Computed values

With r2SCAN+D3(BJ), we obtain for Au (R-3m) an electronic density of states near the Fermi level (within about 0.4 eV) of 0.260 states/eV per atom.

Calculations on vanadium-site W (site 2 of 8) in V₂IrCoGe₂ (Pm) (sublattice concentration 1/16) with DFT-PBEsol yield a computed width of the largest electronic gap close to EF of 0.380 eV and a computed electronic gap between occupied and empty levels of 0.000 eV.

With r2SCAN+D3(BJ)-ATM, we obtain for the (110) surface of Sc4ZrZn (P4/mmm) (9.1 Å film) a workfunction of 3.15 eV.

With DFT (LDA), we obtain for Mg₂AgGaS₄ (I4̄2m) a median optical transition energy of 6.087 eV.

With DFT-r2SCAN, we obtain for AgCuAlGaSe2Te2 (C2) a cell volume per atom of 26.0 Å^3/atom.

Calculations on a neutral Li monovacancy in Li₂HgSiSe₄ (I4̄2m) (32 atoms/cell) with DFT-PBEsol (remark: doubtful) yield a total spin moment per cell of 0.311 μ_B and a highest spin moment of any atom of 0.032 μ_B.

With DFT-HSE06, we obtain for Ge-site Li in L12 Ni₃Ge (Pm3̄m) (sublattice concentration 1/8) (remark: doubtful) a substitution energy E_sub of -0.95 eV.

With r2SCAN+D3(BJ), we obtain for neutral antisite Ca on the Sr sublattice in SrCaCuGe₂Si (Fmmm) (24 atoms/cell) an electronic density of states near the Fermi level (within about 0.4 eV) of 0.208 states/eV per atom.

With DFT-HSE06, we obtain for S-site O (next to 2 Cu and 1 V) in RbCu₂VS₄ (Ama2) (sublattice concentration 1/16) a cell parameter a of 7.546 angstrom, a unit cell dimension b of 18.57 angstrom, a c-axis lattice parameter of 5.429 angstrom, a mean distance between the dopant and its 3 nearest neighbours of 2.041 angstrom and a relative change in mean atomic volume of -0.163 %.

Calculations on the (112̄0) face of Hf₃Co₂NiSi₃ (P3m1) (5.9 Å thick film) with DFT-r2SCAN yield a surface formation energy of 1.98 J/m2.

Calculations on the (110) face of FePd₂Zn (P4/mmm) (3.9 Å thick film) with DFT-PBEsol yield a mean NN distance of 2.533 angstrom, a slab thickness between the outermost nuclei of 2.159 angstrom and a minimum interatomic distance of 2.498 angstrom.

With DFT-HSE06, we obtain for the (110) surface of CrGeO4 (I41md) (6.6 Å film) (remark: doubtful: it includes the strain energy of another functional's geometry) a surface formation energy of 1.28 J/m2.

With DFT-HSE06, we obtain for the (110) face of Rh₈Al (I4/mmm) (11.3 Å thick film) an electronic density of states near the Fermi level (within about 0.2 eV) of 0.869 states/eV per atom.

Calculations on the (110) face of HfPd₅In₄ (P4/mmm) (4.7 Å thick film) with HISS yield an electronic density of states near the Fermi level (within about 0.2 eV) of 0.419 states/eV per atom.

Calculations on Ni₂Cu₅Al (Pbam) with HSEsol yield an electronic density of states near the Fermi level (within about 0.4 eV) of 0.240 states/eV per atom.

Calculations on Pt₄Cu₅Al (P1̄) with DFT-HSE06 yield a computed electronic band gap of 0.00 eV.

With HISS+SOC, we obtain for Hg₂Zn₃S₄Se (I4̄m2) a computed min. direct gap of 2.017 eV and a hole effective mass mh* harmonically averaged over directions of 0.348 m_e.

With DFT-PBEsol, we obtain for the (110) face of ScNbCo₂ (P4/mmm) (6.4 Å thick film) a workfunction of 3.94 eV.

With DFT-HSE06, we obtain for the (112̄0) face of BaAgSi (P6₃/mmc) (6.6 Å thick film) an electronic density of states near the Fermi level (within about 0.2 eV) of 0.502 states/eV per atom.

Calculations on N substituting for C (site 2 of 2) in TiMoC (R3m) (1 in 8) with MS-PBEl (remark: doubtful: it includes the strain energy of another functional's geometry) yield a substitution energy E_sub of -1.00 eV.

Calculations on HfTi₂C (Cmmm) with PET-MAD-S 1.6 (machine-learned potential) yield an incompressibility of 138 GPa.

With LAK, we obtain for a neutral As monovacancy in LiMnAs (P4/nmm) (supercell size: 24 atoms, reference: pure elements) (remark: doubtful: it includes the strain energy of another functional's geometry) an E_form of 3.12 eV.

Calculations on ZnSiO₃ ilmenite with DFT-HSE06 yield a computed width of the largest electronic gap close to EF of 5.930 eV and a computed electronic gap between occupied and empty levels of 5.930 eV.

Calculations on Ta5Sb4 (I4/m) with PET-OMat-S (machine-learned potential) yield a cell volume per atom of 21.3 Å^3/atom. In experiments on Ta5Sb4 (I4/m), the volume is 20.62 Å³/atom (293 K, diffraction).